DFT results

At the CAM-B3LYP level, Zr2PtNiGe2 [R3m] shows a calculated VBM–CBM gap of 3.39 eV.
At the DFT (LDA) level, CdS (cadmium monosulfide) [R3m] (biaxial ε∥ = +1.5%, (0001) plane) shows an elastic strain energy of 3.427 meV/atom and an average in-plane stress (σxx + σyy)/2 (tensile > 0) of 1.501 GPa.
According to DFT (r2SCAN), TiMoSi (titanium molybdenum silicide) [Fmmm] has a crystallographic density Dx of 6.441 g/cm^3, a mean nearest-neighbour distance of 2.542 angstrom, a unit-cell parameter a of 4.973 angstrom, a unit-cell parameter b of 8.294 angstrom, a lattice parameter c of 8.596 angstrom and a mean distance d_avg of the 15 nearest atoms from the Ti site of 2.934 angstrom.
According to DFT-PBEsol, Nb2AlC [R-3m] (remark: without LO-TO splitting) has a highest optical phonon frequency at Γ of 667 cm⁻¹.
According to hybrid DFT (HSE06), RbLiGa2S4 (rubidium lithium gallium sulfide) [I-4] (biaxial ε∥ = +3%, (100) plane) (remark: doubtful: two programs disagree under PBEsol) has a minimum first-shell coordination distance d_min of Ga of 2.285 angstrom.
According to PET-OMat-S (machine-learned potential), Cd3ZnTe4 (cadmium zinc telluride) [Amm2] has an average volume per atom of 34.6 A^3/atom.
According to r2SCAN+D3(BJ), CoRh3O8 (cobalt rhodium oxide) [R-3m] has an average volume per atom of 11.0 A^3/atom.
According to HSE06+D3(BJ), 1T-stannic selenide has a calculated VBM–CBM gap of 1.29 eV. Measurements on it find a band gap of 0.97 eV (trigonal).
According to hybrid DFT (HSE06), Sn3Ge5 [Amm2] has an average volume per atom of 27.4 A^3/atom.
At the HSE03+SOC level, YZr2N3 (yttrium zirconium nitride) [P-3m1] shows a calculated VBM–CBM gap of 0.00 eV.
According to DFT (r2SCAN), intermetallic HfZr2Cu [P4/mmm] has an average volume per atom of 20.0 A^3/atom.
At the hybrid DFT (HSE06) level, NbP [Cmcm] (remark: without LO-TO splitting) shows a highest optical phonon frequency at Γ of 430 cm⁻¹. As measured, NbP (non-centrosymmetric body-centred tetragonal (NbAs type), I41md) has a highest zone-centre phonon of 389.2 cm⁻¹ (single crystal, 300 K, polarized micro-Raman).
At the AM05 level, intermetallic TiCoCuIn [F-43m] shows an enthalpy of formation of -0.16 eV/atom.
According to r2SCAN+D3(BJ), Ca2AsPS6 [R3] (biaxial ε∥ = -1%, (0001) plane) has a calculated min. direct gap of 2.750 eV.
At the DFT-PBEsol level, hexagonal iron monogermanide shows a density of states within about 0.2 eV of the Fermi energy of 0.772 states/eV per atom, a spin polarization around the Fermi energy of -56.05 % and a highest spin moment of any atom of 1.371 μB. In experiments on FeGe (P6/mmm), the ordered moment is 1.6 μB (single crystal, for Fe, 4.2 K, single-crystal neutron diffraction).
According to PBEsol+SOC, YPdHgGe2 (yttrium palladium mercury germanide) [I-4m2] has a density of states within about 0.2 eV of the Fermi energy of 0.248 states/eV per atom.